crystal & space group & functional & result & measured \\
\hline
CsMn4As3 & P4/mmm & DFT (r2SCAN) & volume 23.8 A^3/atom & - \\
cubic manganese cobalt phosphide MnCoP & No. 216 & DFT-PBE & net magnetic moment μ 1.00 μ_B/atom & MnCoP (Pnma): net moment 1.01 μB/atom (from the magnetisation) \\
hexagonal hafnium rhodium germanide Hf5RhGe3 & No. 193 & DFT (r2SCAN) & net magnetic moment μ 0.00 μ_B/atom & - \\
trigonal Ga2FeS4 & - & r²SCAN+rVV10 & volume 20.0 A^3/atom & volume 19.91 Å³/atom (diffraction) \\